First-principles data

compound  symmetry  system  method  remark  result  expt.
HgCrO₄  Pmn2₁, #31  -  DFT-r2SCAN  -  atomic volume 15 A^3/atom  -
Ca₃BiI₃  Pmmm, #47  -  r²SCAN+rVV10  -  magnetic moment per atom 0.0 Bohr magnetons per atom  -
HoGaO₃  P6₃cm, #185  -  DFT-r2SCAN  4f moments left out  magnetic moment per atom 0.0 Bohr magnetons per atom  -
Os₅Pd₂  R3̄m, #166  -  DFT-r2SCAN  -  magnetic moment per atom 0.0 Bohr magnetons per atom  -
SrLaMgFeO₆  P2₁/m, #11  -  DFT-HSE06  -  calculated smallest valence-to-conduction band separation at the same k-point 2.36 eV  -
Si₃₁C₃₃  P4̄3m, #215  -  DFT-HSE06  -  calculated band gap 2.2 eV  -
MgCdZnF6  P42nm  -  DFT-HSE06  -  calculated band gap 6.3 eV  -
HfTi₂O₆  Fddd, #70  compare: mixture  DFT (LDA)  -  calculated Kohn–Sham gap in the local-density approximation (LDA) 2.46 eV  -
MgGe₃O₇  P1̄, #2  -  DFT-HSE06  -  calculated smallest valence-to-conduction band separation at the same k-point 4.06 eV; calculated band-gap energy (incl. SOC) 3.99 eV  -
NaZn6Al17Te32  P-4  -  DFT-HSE06  -  atomic volume 32 A^3/atom  -
Ba₁₀Tb₂₀O₃₉(O₂)  Pm, #6  -  DFT-r2SCAN  -  dominant facet family's share of the equilibrium crystal shape (ECS) area 51 %  -
Ni₂₄Pt₇AuGe₃₀SiB (0 1 1̄)  P1, #1  slab: large  DFT-r2SCAN  -  E_ads of H₂O (r2SCAN) -0.51 eV; E_ads of NH₃ (r2SCAN) -1.13 eV; E_ads(H₂O) − E_ads(NH₃) (r2SCAN) 0.62 eV  -
NaGe₁₀MoTe₈Se₄ (0001)  P3m1, #156  -  r²SCAN+rVV10  may be polar  surface formation energy 0.4 J m-2  -
HfSiO (1 0 1)  P4/nmm, #129  -  DFT-r2SCAN  on (101), N next to Hf, H to Hf and Si  energy barrier for NH₃ dissociation from the molecularly adsorbed state (r²SCAN) 0.80 eV; DFT-r2SCAN transition-state energy for bond cleavage in NH₃ -0.24 eV  -
PmB6  Pm-3m  -  DFT-r2SCAN  4f moments left out  magnetic moment per atom 0.0 Bohr magnetons per atom  -
Nd2Pd2O7  Fd-3m  -  DFT-HSE06  4f levels left out  calculated band gap 2.2 eV  -
SrTi₃O₇  P2₁/m, #11  -  DFT-r2SCAN  -  shear modulus μ 68 GPa; Young's modulus 176 GPa  -
V₂O₅  P4/n, #85  -  r²SCAN+D4  -  atomic volume 12 A^3/atom  V2O5 (Pmmn): volume 12.80 Å³/atom (292 K, diffraction)
CaSnO3  R-3  -  DFT-r2SCAN  -  calculated band gap 3.8 eV  band gap 4.4 eV (powder, optical absorption)
Sr₂CoAlO₆ (2 1 0)  Fm3̄m, #225  -  DFT-r2SCAN  -  work function 4.6 eV  -
Co₅Ni₂Sn₆Sb  P6/mmm, #191  -  DFT-r2SCAN  -  atomic volume 17 A^3/atom  -
Ba₃SrZr₂Nb₂O₁₂  R3̄, #148  -  DFT-HSE06  -  calculated smallest valence-to-conduction band separation at the same k-point 2.20 eV  -
ordered Hf₀.₅Zr₁.₅Pd  Fmm2, #42  -  DFT-r2SCAN  -  atomic volume 20 A^3/atom  -
Rh₁₂Pt₂As₇  R3̄, #148  -  DFT-r2SCAN  -  mass per unit volume 10.94 g/cc; ΔE vs. competing phases -4 meV per atom; cohesive energy 5.11 eV atom⁻¹; N(E_F) 0.29 per eV per atom  -